crystal & space group & system & functional & remark & result & measured \\
\hline
TaDySrBaO$_6$ & F-43m & - & SevenNet-0 (machine-learned potential) & - & E$_f$ -3.19 eV per atom & - \\
MgSr$_3$Si$_8$ & R32 & - & SevenNet-0 (machine-learned potential) & doubtful: it relaxed to a cell whose proportions differ from the given one's by over 8% & E$_f$ -0.24 eV per atom & - \\
cubic ZrO2 & Fm-3m & - & DFT (LDA) & - & mean atomic volume 10.5 Å³ per atom & volume = 11.34 Å³/atom (diffraction) \\
β-CuCl & - & -1.5% isotropic strain within the (0001) plane & DFT-PBEsol & without LO-TO splitting & ω$_{max}$(Γ) 283 cm⁻¹ & unstrained CuCl (F-43m): highest zone-centre phonon = 173 cm⁻¹ (single crystal, 80 K, Raman) \\
GaIn$_2$AsSb$_2$ & Pm & - & DFT-PBE & - & E$_f$ -0.15 eV per atom & - \\
WMoSiN & Pmm2 & +3% uniaxial strain along [010] & PET-MAD-S 1.6 (machine-learned potential) & - & mean atomic volume 12.9 Å³ per atom & - \\
ordered W$_{0.75}$Mo$_{0.25}$O$_3$ & I4mm & -0.8% axial strain in the [110] direction & DFT (LDA) & - & computed smallest direct gap 0.174 eV & - \\
Au$_2$EuKAs$_2$ & P-3m1 & - & PET-OMat-S (machine-learned potential) & - & elastic constant C$_{44}$ 13.34 GPa & - \\
Hf2WMoN4 & C2/m & - & PET-OMat-S (machine-learned potential) & without LO-TO splitting & ω$_{max}$(Γ) 544 cm⁻¹ & - \\
Ga$_4$PAs$_2$Sb & P3m1 & - & PET-MAD-S 1.6 (machine-learned potential) & - & E$_f$ -0.36 eV per atom & - \\
TiZrHf$_2$O$_8$ & Cmmm & +1.2% isotropic strain within the (010) plane & DFT-PBEsol & - & strain energy 5.572 meV/atom; average in-plane stress (σ$_{xx}$ + σ$_{yy}$)/2 (tensile > 0) 6.433 GPa & - \\
AlFe$_2$V & Fm-3m & -1.5% axial strain in the [001] direction & DFT-r2SCAN & - & mean atomic volume 11.2 Å³ per atom & - \\
Si$_2$CGe & P3m1 & - & rev-vdW-DF2 & - & mean atomic volume 14.8 Å³ per atom & - \\
ordered AlP$_{0.5}$Sb$_{0.5}$ & P-4m2 & strained +1.2% in shear between [110] and [001] & r2SCAN+D3(BJ) & - & computed smallest direct gap 0.976 eV & - \\
MgFBr & P6$_3$/mmc & +2.4% uniaxial deformation along [1-100], cell otherwise fixed & DFT-r2SCAN & - & hole effective mass (harmonic mean over directions) 1.694 m_e; strain energy 1.321 meV/atom; uniaxial stress σ (positive in tension) 0.987 GPa & - \\
Co4GeSi3 & Pm & on the lattice of Pt4GeSi3 & DFT-PBEsol & - & nearest-neighbor distance averaged over all atoms 2.412 Å; mean Co-site bond distance (CN = 10) 2.699 Å & - \\
ordered Sn$_{0.2}$Si$_{0.8}$C & P3m1 & -1% axial strain in the [1-100] direction & DFT-HSE06 & - & computed energy gap 1.40 eV & - \\
Si$_3$C & R3m & - & DFT-PBE & - & DOS within ~0.2 eV of E$_F$ 0.189 states/eV per atom; average band velocity magnitude at E$_F$ 6.493 10⁵ m/s & - \\
MnFeCo3Ni3 & R-3m & - & DFT-PBEsol & - & degree of spin polarisation around E$_F$ -21.00 %; largest local magnetic moment (spin contribution) 2.779 μB & - \\
Ru$_2$CO & P-6m2 & - & DFT-PBE & - & DOS within ~0.2 eV of E$_F$ 0.880 states/eV per atom & - \\
SnO & - & sheet, +1.2% biaxial strain in its plane & WC & - & E$_{vac}$ − E$_{CBM}$ 2.35 eV & - \\
ordered Cd$_{0.5}$Zn$_{0.5}$O & P3m1 & +0.75% isotropic strain within the (0001) plane & DFT (LDA) & without LO-TO splitting & ω$_{max}$(Γ) 573 cm⁻¹ & - \\
HfSi2 & Fm-3m & - & DFT-r2SCAN & - & E$_f$ 0.29 eV per atom & - \\
Zn$_2$MgO$_3$ & P3m1 & - & HSE06@PBE & - & computed smallest direct gap 2.943 eV & Zn2MgO3 (alloy, P63mc): band gap = 3.99 eV (film, optical transmission) \\